crystal; space group; case; measured; functional; remark; volume [Å3/atom]
Al4Ga2PAs5; No. 8; -; -; MACE-MPA-0 (machine-learned potential); -; 23.1
Ba2PSbO6; No. 225; -; -; r2SCAN meta-GGA; -; 13.2
FeGeSi; No. 65; -1% biaxial strain in the (001) plane; -; PET-OMat-S (machine-learned potential); -; 13.3
CdMg3S4; Amm2; -; -; PET-OMAD-S+D3(BJ) (machine-learned potential); -; 23.3
Ga2InP2As; No. 8; -; -; r2SCAN meta-GGA; -; 22.8
delta-TaN; Fm-3m; -; TaN (P6/mmm): volume = 11.28 Å³/atom (diffraction); GGA-PBEsol; -; 10.5
In2PAs; No. 156; -; -; SevenNet-l3i5 (machine-learned potential); -; 28.0
hcp cobalt metal; -; -; volume = 11.07 Å³/atom (diffraction); MEAM (force field); -; 11.1
HfZr2TiN2; Amm2; -; -; SevenNet-l3i5 (machine-learned potential); -; 15.2
rutile vanadium(IV) oxide; -; -2% uniaxial strain along [100]; unstrained VO2 (P42/mnm): volume = 9.77 Å³/atom (diffraction); GGA-PBEsol; -; 9.6
GeSiO4; No. 65; -1% biaxial strain in the (001) plane; -; GGA-PBEsol; -; 8.5
magnesium lanthanum oxide MgLa2O4; No. 139; -; -; r2SCAN meta-GGA; -; 13.5
InBAl2N4; No. 111; -; -; GGA-PBEsol; -; 10.2
polarite (PdBi); -; -; volume = 20.90 Å³/atom (diffraction); GGA-PBE; -; 22.0
intermetallic TaAl; No. 221; -; -; GGA-PBEsol; -; 16.4
grattarolaite (Fe3PO7); -; -2.25% biaxial strain in the (0001) plane; unstrained Fe3PO7 (R3m): volume = 11.54 Å³/atom (diffraction); GGA-PBEsol; not the ground state; 11.5